Formula; Symmetry; Case; Theory; Remark; Result; measured
Bi₃S₃O₂; I4/mmm, #139; P = 2 GPa; GW (G0W0 from HSE06); -; theoretical E_g 0.87 eV; -
TaPtS₄; P2/m, #10; -; DFT (LDA); -; D(E) averaged from about 0.2 eV below to about 0.2 eV above E_F 0.523 states/eV per atom; -
cubic Laves phase HfNi₂; -; -; SevenNet-l3i5 (machine-learned potential); -; atomic volume 13.8 Å³/atom; volume = 13.72 Å³/atom (diffraction)
Mg2LaTaO6; R-3; +1% uniaxial strain along [11-20]; N12; doubtful; average electron effective mass 2.99 mₑ; -
Sr₅Bi₂OS; P4/mmm, #123; -; DFT-HSE06; -; "ρ 5.286 g/cc; mean nearest-neighbour distance 2.913 Å; unit cell dimension a 4.913 Å; c 11.77 Å; average S-site bond length (2 nearest neighbors) 2.879 Å"; -
orthorhombic iron disilicide; -; -; PBEsol+DMFT; -; "largest paramagnetic-state d-shell local moment at long times 0.000 μB; largest instantaneous d-shell magnetic moment 1.573 μB"; -
TiCrAl6; P4/mmm; -; DFT-PBEsol; -; formation energy from the elements -0.27 eV atom⁻¹; -
PICl₆; P-42₁m, #113; P = 2 GPa; r²SCAN+D3(BJ); -; "reflectivity R(λ = 589 nm) 13.66 %; 589 nm refractive index 2.172; imaginary refractive index (589 nm) 0.000; 193 nm refractive index 1.529; imaginary refractive index (193 nm) 0.299"; -
Hg4SnSe2Te3; Imm2; -; DFT-PBEsol; -; theoretical E_g 0.00 eV; -
IrCo₂PtSi₄; Pmmm, #47; at the lattice parameters of IrCo₂NiSi₄; DFT-PBEsol; -; total magnetic moment per atom 0.09 μ_B/atom; -
Al₅P₃As₂; C2, #5; -; DD-RSH-CAM; -; theoretical minimum vertical band gap 2.663 eV; -
ScGeBiTe₄; -; sheet, in-plane ε_xx = ε_yy = +3%; DFT (LDA); doubtful; VBM depth below vacuum 5.97 eV; -